FeW3B3 [Cmcm] by r2SCAN → volume 10.3 Å³ per atom
T′-CuLa2O4 by r2SCAN+U → volume 14.4 Å³ per atom [experimental value: CuLa2O4 (Cmce): volume = 13.63 Å³/atom (diffraction)]
Li12InAl3Sb8 [P-4] by r2SCAN+rVV10 → volume 22.6 Å³ per atom
HgLa2O2Te2 [P4_2/nmc] by HSE06 → volume 25.1 Å³ per atom
Fe12KSb6 [P-31m] by r2SCAN → volume 17.9 Å³ per atom
Al7O10 [C2/m] by r2SCAN → volume 10.3 Å³ per atom
LaBa2BO5 [I4/mcm] by HSE06 → volume 14.2 Å³ per atom
GdSb17As6S36 [P1] by r2SCAN+rVV10 → volume 24.3 Å³ per atom
BaSr4O5 [P63/mmc] by r2SCAN+rVV10 → volume 17.6 Å³ per atom
V12O13 [R-3] by r2SCAN → volume 10.2 Å³ per atom
HgCuZr [Pnma] by r2SCAN → volume 18.1 Å³ per atom
Li9Pt2Ir8Te20 [P-3m1] by r2SCAN+rVV10 → volume 21.9 Å³ per atom
Na3SeS2 [P321] by r2SCAN+rVV10 → volume 22.9 Å³ per atom
Li60AgNb11O58(O2) [Pm] by r2SCAN → volume 9.7 Å³ per atom
Ir3YB [Cm] by PBEsol → volume 14.9 Å³ per atom
NiScY2 [Pnma] by r2SCAN → volume 24.4 Å³ per atom